According to PBEsol+DMFT, the cesium manganese tin telluride Cs₂MnSnTe₄ in Fddd has a calculated band gap of 0.84 eV.
At the DFT-HSE06 level, Rb4TeSSe4 in Cm shows a volume of 35.9 Å³ per atom.
According to vdW-DF3-opt1, a thin film exposing the (010) face of CuGeSiP₃ (about 8 Å thick (on the ordered crystal's own axes), with Sb for the outermost P) has a work function of 4.92 eV.
At the DFT-r2SCAN level, the point defect Va_Sn (q = 0) (next to 2 Si and 2 Sn) in Sn₃Ge₈Si in Pmm2 (24-atom cell, from the pure elements) shows a formation energy of 1.83 eV.
According to DFT-r2SCAN, N substituting for C (site 6 of 7) in Hf3Ta4C7 in Cm (1 in 21) has a density of states within about 0.4 eV of the Fermi level of 0.255 states/eV per atom.
According to DFT (LDA), the (100) surface plane of Ba-Ca-Mg compound Ba₆CaMg in I4/mmm (15.9 Å film) (remark: doubtful: it includes the strain energy of another functional's geometry) has a surface energy of 0.61 J/m².
According to DFT-r2SCAN, the point defect Zn_V in A15 V₃Pd in Pm3̄n (1 in 24) has a lattice constant a of 4.781 Å, a mean distance from the doped site to its 14 nearest neighbours of 2.788 Å and a change in volume per atom of -0.005 %.
At the DFT-HSE06 level, the (110) surface plane of Mg₃BN₃ in P4/mmm (8.7 Å film) shows a calculated band gap of 1.63 eV.
At the DFT-PBEsol level, the Zr-Ni-Zn compound ZrNi₅Zn₇ in C2 shows a density of states within about 0.4 eV of the Fermi level of 0.572 states/eV per atom.
At the DFT-r2SCAN level, the (100) surface plane of tantalum vanadium oxide TaVO₅ in P4/n (13.6 Å film) (remark: doubtful: it includes the strain energy of another functional's geometry) shows a surface energy of 0.77 J/m².
According to vdW-DF2, the point defect Cu_As (q = 0) in strontium copper arsenide SrCuAs in I4₁md (54-atom cell, from the pure elements) (remark: doubtful: it includes the strain energy of another functional's geometry) has a formation energy of 1.90 eV.
According to DFT-r2SCAN, As substituting for Te (next to 3 Ti) in a sheet of ZrTi3Te8 (1 in 24) has a lattice constant a of 7.705 Å, a height between the outermost atoms of 3.497 Å, a mean distance from the doped site to its 3 nearest neighbours of 2.502 Å and a change in area per atom of 0.067 %.
At the DFT-PBEsol level, Ge in P4₃2₁2 shows a volume of 20.5 Å³ per atom. In experiments on Ge (P43212), the volume is 20.45 Å³/atom (diffraction).
According to PET-OMat-S+D3(BJ) (machine-learned potential), a neutral Sn-on-S antisite (site 5 of 9) in Sn4PtS9Se in P3m1 (45-atom cell, from the pure elements) has a formation energy of 1.64 eV.
According to DFT-r2SCAN, Ag substituting for Cu (next to 3 Co and 9 Cu) in CoNi4Cu3 in P3m1 (8.33% Ag) has a density of states within about 0.4 eV of the Fermi level of 0.882 states/eV per atom, a spin polarisation near the Fermi level of -64.97 % and a largest spin moment on one atom of 1.952 μB.
At the DFT-HSE06 level, the point defect Te_Sb in ordered In₀.₇₅Ga₀.₂₅As₀.₅Sb₀.₅ in Pmm2 (1 in 8) shows a calculated gap between filled and empty levels of 0.000 eV.
At the DFT-PBEsol level, Cd substituting for Se (site 2 of 2) in GaSe in P-6m2 (1 in 16) (remark: doubtful: it includes the strain energy of another functional's geometry) shows a substitution energy of 2.69 eV.
According to HISS, the point defect As_Se (site 6 of 6) in TaW₃Se₆Te₂ in P3m1 (1 in 18) has a density of states within about 0.4 eV of the Fermi level of 0.241 states/eV per atom.
At the DFT-r2SCAN level, the (101̄1) surface plane of Hf-Zr compound HfZr₂ in P6/mmm (10.0 Å film) shows a mean distance to the nearest neighbour of 2.912 Å, a distance between the film's outermost nuclei of 8.369 Å and a shortest distance between two atoms of 2.867 Å.
According to rMS-RPBEl, the Ba-Zn-Al compound BaZn₂Al in R3m has a density of states within about 0.2 eV of the Fermi level of 0.713 states/eV per atom and a mean Fermi velocity of 3.955 10⁵ m/s.
At the DFT-r2SCAN level, RuCl2Br in Cc shows a density of states within about 0.4 eV of the Fermi level of 0.637 states/eV per atom.
According to optB88-vdW, the point defect As_Sn in Au-Cu-Sn compound AuCu₅Sn₆ in R3̄ (1 in 12) (remark: doubtful: it includes the strain energy of another functional's geometry) has a substitution energy of 0.13 eV.
At the DFT-r2SCAN level, the point defect Hg_Al (site 1 of 2) in ordered Ga₀.₂₅Al₀.₇₅As in I4̄2m (1 in 12) shows a calculated widest gap near the Fermi level of 1.545 eV and a calculated gap between filled and empty levels of 0.000 eV. In experiments on undoped Ga0.25Al0.75As (alloy, F-43m), the band gap is 2.0 eV (300 K, indirect, Schottky barrier photoresponse).
At the DFT-HSE06 level, the (100) surface plane of Cs₂OsO₂Cl₄ in I4/mmm (10.8 Å film) shows a surface energy of 0.10 J/m².